alpha-BeH2 / r2SCAN / calculated energy band gap 6.00 eV
trigonal scandium manganese antimonide (ScMnSb2) (P-3m1, No. 164) / r2SCAN / calculated energy band gap 0.00 eV
cubic hafnium cobalt nickel boride (Hf3Co8Ni12B6) (Fm-3m, No. 225) / r2SCAN / ΔEf -0.35 eV atom⁻¹
Ag2ZnSnS4 (I-4) / r2SCAN / calculated direct band gap 0.96 eV
orthorhombic tantalum vanadium nitride (TaVN3) (Pnma, No. 62) / r2SCAN / volume 9.1 Å³/atom
Cr2V3O6 (C2/m) / r2SCAN+U / volume 10.1 Å³/atom
monoclinic manganese scandium titanium oxide (MnScTiO4) (C2/m, No. 12) / r2SCAN+U / ΔEf -3.12 eV atom⁻¹
TlI (I4/m) / r2SCAN+rVV10 / density 6.28 g/cm^3 / energy relative to the most stable decomposition products 114 meV per atom / energy of cohesion 2.51 eV atom⁻¹; vs experiment: TlI (Cmcm): cohesive energy 425 kJ/mol (heats of formation); TlI (β): density 7.3 g/cm³
NbO2 (P63/mmc) / r2SCAN / volume 12.7 Å³/atom; vs experiment: NbO2 (I41/a): volume 11.68 Å³/atom (diffraction)
monoclinic lithium chromium titanium oxide (Li4CrTiO6) (C2, No. 5) / r2SCAN / calculated energy band gap 0.50 eV
orthorhombic strontium chromium ruthenium oxide (Sr2CrRuO6) (Cmc21, No. 36), transition: Curie / r2SCAN linear response, Monte Carlo / linear-response Curie temperature TC 640 K
hexagonal indium chromium selenide (InCrSe2) (P63/mmc, No. 194) / HSE06 / calculated energy band gap 0.00 eV